First-principles data

Task: estimate the PBEsol result for ordered Mg0.2Zn0.8O [R3m].
Answer: V/N 11.8 A^3/atom

Q: What does PBEsol give for CoAgIn5Sn [P4mm] (external pressure of 1.5 GPa)?
A: The V/N is 20.9 A^3/atom.

Task: estimate the PBE result for Hf3NbO8 [P-4m2].
Answer: V/N 11.1 A^3/atom

Q: What does MACE-MPA-0 (machine-learned potential) give for TiNiZn2 [Fm-3m]?
A: The V/N is 13.5 A^3/atom.

Q: What does PBEsol give for HfZr3CN3 [Amm2] (-1.2% uniaxial deformation along [001])?
A: The V/N is 11.8 A^3/atom.

Task: estimate the PBEsol result for ordered Na0.5Li0.5CuSe [P4mm] (+1.5% uniaxial deformation along [001]).
Answer: V/N 17.4 A^3/atom

Q: What does SevenNet-l3i5 (machine-learned potential) give for MoNbCo6 [P4/mmm]?
A: The V/N is 11.9 A^3/atom.

Task: estimate the PBE+D3(BJ) result for Pt3SSe3Te2 [P3m1] ((0001) in-plane biaxial strain of +1%).
Answer: V/N 20.9 A^3/atom

Task: estimate the PET-OMat-S+D3(BJ) (machine-learned potential) result for CaB6 (calcium hexaboride) [Pm-3m].
Answer: V/N 9.9 A^3/atom
When it is measured, the volume is 10.17 Å³/atom (diffraction).

Q: What does r²SCAN+D3(BJ) give for Janus SnSSe [P3m1]?
A: The V/N is 24.5 A^3/atom.

Task: estimate the PBEsol result for Ta5TiC6 [C2/m] ((001) in-plane biaxial strain of -3%).
Answer: V/N 10.4 A^3/atom

Q: What does LAK give for AuCoAs2 [P-3m1]?
A: The V/N is 17.5 A^3/atom.

Q: What does PBE give for rhombohedral GeSe [R3m]?
A: The V/N is 23.5 A^3/atom.
Experimentally, GeSe (Pnma) has a volume of 22.57 Å³/atom (diffraction).

Task: estimate the PET-OMat-S (machine-learned potential) result for Bi2RuFeO6 [R3] ((0001) in-plane biaxial strain of -2%).
Answer: V/N 13.1 A^3/atom

Q: What does PBEsol give for cubic yttria ((001) in-plane biaxial strain of +1.2%)?
A: The V/N is 14.8 A^3/atom.
Measurements on unstrained Y2O3 (Ia-3) find a volume of 14.91 Å³/atom (diffraction).

Q: What does PBEsol give for ZrTaWSi6 [P2]?
A: The V/N is 14.5 A^3/atom.

Task: estimate the PBE+D3(BJ) result for ZrPt2Se6 [P-3m1].
Answer: V/N 21.4 A^3/atom

Q: What does CHGNet 0.3.0 (machine-learned potential) give for NaCuSe [P4/nmm] (-1% uniaxial deformation along [110])?
A: The V/N is 19.1 A^3/atom.
As measured, unstrained NaCuSe (P4/nmm) has a volume of 19.11 Å³/atom (diffraction).

Q: What does GFN1-xTB (tight binding) give for In4Ga3AlN8 [P3m1]?
A: The V/N is 15.0 A^3/atom.

Q: What does PBEsol give for ordered Ge0.75Sn0.25 [P-3m1] ((0001) in-plane biaxial strain of -1.6%)?
A: The V/N is 25.0 A^3/atom.

Task: estimate the PW91 result for RhCo [R-3m].
Answer: V/N 12.8 A^3/atom

Q: What does LDA give for ε-molybdenum(VI) oxide (+1% uniaxial deformation along [010])?
A: The V/N is 11.9 A^3/atom.
In experiments on unstrained MoO3 (Pnma), the volume is 12.69 Å³/atom (diffraction).

Task: estimate the vdW-DF-C09 result for ZnCl2 (zinc chloride) [R-3m].
Answer: V/N 20.5 A^3/atom
As measured, ZnCl2 (P21/c) has a volume of 25.10 Å³/atom (diffraction).

Q: What does rev-vdW-DF2 give for ScBN2 [P-6m2]?
A: The V/N is 15.2 A^3/atom.